- rhombohedral BeK2Cs2As2 (R-3m, no. 166): PET-MAD-S 1.6 (machine-learned potential) (remark: without LO-TO splitting) highest zone-center phonon frequency 792 cm⁻¹
- tetragonal IrHf (P4/mmm, no. 123): DFT (r2SCAN) (remark: without LO-TO splitting) highest zone-center phonon frequency 137 cm⁻¹
- orthorhombic PtRhWV (Pmmm, no. 47), sheared by +4.5% between the [100] and [001] axes: HSEsol (remark: without LO-TO splitting) highest zone-center phonon frequency 268 cm⁻¹
- monoclinic InAgCu4 (C2/m, no. 12), same cell size and shape as Au4AgIn: hybrid DFT (HSE06) (remark: without LO-TO splitting) highest zone-center phonon frequency 115 cm⁻¹
- rhombohedral TiBaO3 (R-3, no. 148): SOGGA (remark: without LO-TO splitting) highest zone-center phonon frequency 683 cm⁻¹ [expt.: TiBaO3 (P4mm): highest zone-centre phonon 519 cm⁻¹ (polycrystal, Raman)]
- Ba2Zn2PSbF2 (P4mm): DFT (r2SCAN) (remark: without LO-TO splitting) highest zone-center phonon frequency 292 cm⁻¹
- tetragonal AlCoPt2 (P4/mmm, no. 123): optPBE-vdW (remark: without LO-TO splitting) highest zone-center phonon frequency 250 cm⁻¹
- orthorhombic HgAg2GeSe2Te2 (Fmm2, no. 42), +1.5% [100] uniaxial strain: SG4 (remark: without LO-TO splitting) highest zone-center phonon frequency 237 cm⁻¹
- La2Se3 (R-3c): DFT (r2SCAN) (remark: without LO-TO splitting) highest zone-center phonon frequency 179 cm⁻¹
- monoclinic Sc2AsPSe8 (C2, no. 5): r2SCAN+D3(BJ) (remark: without LO-TO splitting) highest zone-center phonon frequency 425 cm⁻¹
- full-Heusler GaMnCo2: PET-OMat-S (machine-learned potential) (remark: without LO-TO splitting) highest zone-center phonon frequency 260 cm⁻¹ [expt.: GaMnCo2 (Fm-3m): highest zone-centre phonon 260 cm⁻¹ (film, room-temperature infrared reflectance and transmittance)]
- cubic ZrMnF6: hybrid DFT (HSE06) (remark: without LO-TO splitting) highest zone-center phonon frequency 643 cm⁻¹
- monoclinic BiSBr (P21/m, no. 11), biaxially strained by -1.6% in the (100) plane: r2SCAN+D3(BJ) (remark: without LO-TO splitting) highest zone-center phonon frequency 268 cm⁻¹ [expt.: unstrained BiSBr (Pnma): highest zone-centre phonon 286.7 cm⁻¹ (Raman spectroscopy)]
- orthorhombic BiLiRb2 (Cmcm, no. 63): MACE-MPA-0 (machine-learned potential) (remark: without LO-TO splitting) highest zone-center phonon frequency 402 cm⁻¹
- Pd3Zn2Al (Cmmm), on the lattice of Cu3Zn2Al: hybrid DFT (HSE06) (remark: without LO-TO splitting) highest zone-center phonon frequency 332 cm⁻¹
- CsAlH4 (F-43m): PET-OMAD-S (machine-learned potential) (remark: without LO-TO splitting) highest zone-center phonon frequency 1726 cm⁻¹
- cubic ZnNaCs2F6 (Fm-3m, no. 225): hybrid DFT (HSE06) (remark: without LO-TO splitting) highest zone-center phonon frequency 395 cm⁻¹
- orthorhombic Al3Ga2InSb6 (Pmm2, no. 25): DFT (r2SCAN) (remark: without LO-TO splitting) highest zone-center phonon frequency 328 cm⁻¹
- orthorhombic SiS2 (Ibam): PET-MAD-S 1.6+D3(BJ) (machine-learned potential) (remark: without LO-TO splitting) highest zone-center phonon frequency 627 cm⁻¹ [expt.: highest zone-centre phonon 630 cm⁻¹ (bulk chain structure of edge-sharing tetrahedra, Raman)]
- Rb2Na2MgZn3As4 (Fmm2), at 3 GPa: hybrid DFT (HSE06) (remark: without LO-TO splitting) highest zone-center phonon frequency 316 cm⁻¹
- MgVAsO2F8 (Cm): PET-OMat-S+D3(BJ) (machine-learned potential) (remark: without LO-TO splitting) highest zone-center phonon frequency 1084 cm⁻¹
- InAl3N4 (Amm2), +3% biaxial strain in the (001) plane: DFT (r2SCAN) (remark: without LO-TO splitting) highest zone-center phonon frequency 730 cm⁻¹
- orthorhombic PbSrO2 (Pmmn, no. 59): DFT (r2SCAN) (remark: without LO-TO splitting) highest zone-center phonon frequency 620 cm⁻¹
- hexagonal SnAgZr (P63mc, no. 186): DFT-PBEsol (remark: without LO-TO splitting) highest zone-center phonon frequency 196 cm⁻¹